Calculated properties

## Fr2LiIr(CN)6 (space group Fm-3m)
r²SCAN+rVV10 results
mean atomic volume: 18.9 Å³/atom

## BaErFe₄O₇ (space group C2)
r²SCAN+U results
mean atomic volume: 13.6 Å³/atom

## AgInMn₂Te₄ (space group I4̄2m)
r²SCAN+rVV10 results
mean atomic volume: 32.0 Å³/atom

## BaFe₂O₄ (barium monoferrite) (space group Ama2)
PBE+U results
mean atomic volume: 16.6 Å³/atom
expt.: BaFe2O4 (Cmc21): volume 15.47 Å³/atom (diffraction)

## Lu₂Ru₃W (space group P3̄m1)
PBE results
mean atomic volume: 17.1 Å³/atom

## Cu₂O₈Pd₄Th (space group I4/mmm)
r2SCAN results
mean atomic volume: 14.8 Å³/atom

## CoMnF4 (space group P2/m)
r²SCAN+U results
mean atomic volume: 12.2 Å³/atom

## AsFe₃ (space group I4̄)
r2SCAN results
mean atomic volume: 13.1 Å³/atom

## MnCr2O8 (space group P-3)
r²SCAN+U+rVV10 results
mean atomic volume: 12.9 Å³/atom

## CuPtF6 (space group P-1)
r²SCAN+rVV10 results
mean atomic volume: 11.7 Å³/atom
expt.: volume 12.28 Å³/atom (diffraction)

## CuNiCl3 (space group Cmcm)
PBE results
mean atomic volume: 26.6 Å³/atom

## Co6Zn (space group R-3)
r2SCAN results
mean atomic volume: 11.1 Å³/atom